Calculated properties

In experiments on FeSb2 (Pnnm), the volume is 20.32 Å³/atom (diffraction). According to DFT-r2SCAN, FeSb2 (space group Pnnm) has a volume of 19.8 Å³/atom. According to PBE+D3(BJ), ScIn2P2As (space group P-6m2, hexagonal) has a volume of 27.2 Å³/atom. At the DFT-PBE level, cubic lithium bismuthide (+2.4% biaxial strain in the (001) plane) shows a volume of 19.9 Å³/atom. According to DFT-PBEsol, Cu4CdMgSn2S8 (space group P-42m, tetragonal) has a volume of 20.5 Å³/atom. According to MACE-MPA-0+D3(BJ) (machine-learned potential), MgSn5O6 (space group Pm, monoclinic) (at 2.5 GPa) has a volume of 16.7 Å³/atom. Measurements on unstrained SiC (R3m) find a volume of 10.35 Å³/atom (diffraction). According to PET-OMat-S (machine-learned potential), 4H-silicon carbide (+1% uniaxial strain along [0001]) has a volume of 10.6 Å³/atom. According to DFT-PBEsol, InLiO (space group P4/mmm) (-2.25% biaxial strain in the (001) plane) has a volume of 12.7 Å³/atom. As measured, SrTiO3 (Pm-3m) has a volume of 11.85 Å³/atom (diffraction). At the DFT-r2SCAN level, cubic SrTiO3 (space group Pm-3m) shows a volume of 12.0 Å³/atom.